Simulation summary

r²SCAN gives ZrMn6GaSn5 (P-6m2) a magnetic moment of 1.60 μB/atom.
HSE06 gives SiO₂ (#9) (+1.5% biaxial strain in the (001) plane) a computed smallest direct gap of 7.344 eV. Measurements on unstrained SiO2 (P42/mnm) find an optical gap of 8.75 eV (single crystal, 290 K, optical absorption threshold).
M06-2X gives GeF₄ (#217) a computed band gap of 12.35 eV.
HISS gives Ti₃VRh₄ (#139) a computed band gap of 0.00 eV.